DFT results

r²SCAN predicts that A15 chromium (remark: without LO-TO splitting) has a highest Γ-point phonon frequency of 342 cm^-1.
r²SCAN predicts that orthorhombic BaPtH4 (space group #71) (remark: without LO-TO splitting) has a highest Γ-point phonon frequency of 2126 cm^-1.
r2SCAN+rVV10 predicts that anti-CdCl2-type cesium oxide (remark: without LO-TO splitting) has a highest Γ-point phonon frequency of 285 cm^-1.
r²SCAN predicts that monoclinic Ag2Mg(CO3)2 (space group #12) (remark: has imaginary modes; without LO-TO splitting) has a highest Γ-point phonon frequency of 1483 cm^-1.
r²SCAN predicts that orthorhombic In3O2F5 (space group #62) (remark: without LO-TO splitting) has a highest Γ-point phonon frequency of 626 cm^-1.
r²SCAN predicts that β-molybdenum disilicide (remark: without LO-TO splitting) has a highest Γ-point phonon frequency of 419 cm^-1. Experiment gives MoSi2 (I4/mmm) a highest zone-centre phonon of 440 cm⁻¹ (Raman scattering).
r²SCAN gives hexagonal Sr3(BO3)P (space group #194) (remark: without LO-TO splitting) a highest Γ-point phonon frequency of 1255 cm^-1.
r²SCAN predicts that orthorhombic bilayer calcium ruthenate (space group #36) (remark: without LO-TO splitting) has a highest Γ-point phonon frequency of 629 cm^-1.